Calculated properties

* infinite-layer SrCuO2, +0.8% biaxial strain in the (001) plane: PET-OMAD-S (machine-learned potential) (remark: without LO-TO splitting) top optical phonon 477 cm⁻¹ [experiment: unstrained SrCuO2 (Cmcm): highest zone-centre phonon = 580 cm⁻¹ (single crystal, polarized far-infrared reflectivity fit)]
* monoclinic LuHTeSe (No. 6): vdW-DF-cx volume 25.3 Å³ per atom
* LiCa2PO (P4/mmm): HSE06 hybrid DFT energy of formation -1.83 eV per atom
* rhombohedral Ca2Rh3As (No. 166): DFT-LDA volume 16.7 Å³ per atom